Formula, Symmetry, Case, Theory, Remark, Result, observed
Hf2TiNiSi4, Pm, +1.8% shear strain between [100] and [010], optB88-vdW, -, "near-Fermi-level density of states (DOS, window half-width ≈ 0.2 eV) 0.567 states/eV per atom", -
tetragonal Ba1 Sn2 Zn2, "P4/nmm, #129", "biaxial ε_∥ = +1%, (001) plane", PET-OMat-S (machine-learned potential), -, strain energy 0.935 meV per atom; average in-plane stress (σ_xx + σ_yy)/2 (tensile > 0) 0.585 GPa, -
rhombohedral Fe2 O3, "R-3c, #167", "biaxial ε_∥ = -1%, (0001) plane", rigid-ion Morse (force field), -, strain energy 2.428 meV per atom; average in-plane stress (σ_xx + σ_yy)/2 (tensile > 0) -4.138 GPa, -
hexagonal Fe3 Si2 Tb1, "P6/mmm, #191", -, DFT-PBE, -, heat of formation -0.54 eV atom⁻¹, -
orthorhombic Hf1 Si8 Ti2 V1, "C222, #21", -, LAK, doubtful: it includes the strain energy of another functional's geometry, heat of formation -0.37 eV atom⁻¹, -
carobbiite (KF), -, -, PBEsol+SOC, -, volume 18.7 Å^3/atom, volume 19.11 Å³/atom (diffraction)
trigonal As4 C1 Cr4 Mo1, "P3m1, #156", -, DFT-PBEsol, -, volume 12.9 Å^3/atom, -
rhombohedral Ga1 In3 P4, "R3m, #160", "uniaxially strained by +2% along [0001], zero transverse strain", DFT-PBE, -, average nearest-neighbor distance ⟨d_NN⟩ 2.519 Å; shortest Ga–neighbor distance in the first coordination shell 2.412 Å; first-shell Ga bond distance (max.) 2.502 Å, -
orthorhombic Ge4 Pb1 Si3, "Amm2, #38", -, DFT-PBEsol, -, theoretical E_gap 0.00 eV, -
La2O3, P6/mmm, +2% biaxial strain in the (0001) plane, GW (G₀W₀@PBEsol), -, theoretical E_gap 2.87 eV, "unstrained La2O3 (hexagonal, P-3m1): band gap 5.8 eV"
Ge2CO2, I-4m2, -, SevenNet-l3i5+D3(BJ) (machine-learned potential), doubtful: it relaxed to a cell whose proportions differ from the given one's by over 8%, bulk modulus K 38 GPa, -
forsterite (Mg2SiO4), "Pnma, #62", "ε_[100] = -1.6%, uniaxial", SevenNet-0 (machine-learned potential), -, volume 10.6 Å^3/atom, "unstrained Mg2SiO4 (Pnma): volume 10.37 Å³/atom (295 K, diffraction)"
orthorhombic Fe1 H1 Se2, "Cmcm, #63", -, DFT-r2SCAN, doubtful: it includes the strain energy of another functional's geometry, heat of formation 0.02 eV atom⁻¹, -
orthorhombic O5 Ta1 V1, "Pmc2_1, #26", constrained to the TaNbO5 lattice, PW91, -, theoretical E_gap 1.44 eV, -
rhombohedral Co4 Ge1 Si3, "R3, #146", "ε_[1-100] = +2%, uniaxial", GFN1-xTB (tight binding), -, strain energy 2.638 meV per atom; uniaxial stress σ (positive in tension) 3.559 GPa, -
orthorhombic Nb3 Zr1, "Cmmm, #65", -, DFT-PBEsol, -, first-shell Zr bond distance (max.) 3.441 Å, -
tetragonal I1 Lu1 S4 Ti2, "P4/mmm, #123", -, DFT-PBE, -, "near-Fermi-level density of states (DOS, window half-width ≈ 0.2 eV) 0.539 states/eV per atom", -
W, -, "biaxial ε_∥ = -0.75%, (110) plane", PET-MAD-S 1.6 (machine-learned potential), -, strain energy 2.627 meV per atom; average in-plane stress (σ_xx + σ_yy)/2 (tensile > 0) -3.474 GPa, -
RbSnBr2I, P4/mmm, -, PET-OMAD-S (machine-learned potential), -, bulk modulus K 18 GPa, -
cubic Br6 Cs2 Sn1, "Fm-3m, #225", -, rSCAN, -, theoretical E_gap 1.79 eV, -
monoclinic Mo3 S4 Te4 W1, "Pm, #6", "biaxial ε_∥ = +0.5%, (001) plane", DFT (LDA), -, "near-Fermi-level density of states (DOS, window half-width ≈ 0.4 eV) 0.361 states/eV per atom", -
As1 S1 Sb1 Te2, -, two-dimensional (2D) nanosheet, DFT-PBE, without LO-TO splitting, ω_max(Γ) 230 1/cm, -
Cu, -, -, DFT-PBEsol, doubtful, bulk modulus K 182 GPa, bulk modulus 137 GPa (300 K)
tetragonal Hf1 O4 Zr1, "P4/mmm, #123", -, DFT-PBEsol, -, density 8.638 g/cc; average nearest-neighbor distance ⟨d_NN⟩ 2.180 Å; cell parameter a 3.566 Å; lattice parameter c 5.044 Å; average nearest-neighbor distance at the 8-coordinate Zr site 2.190 Å, -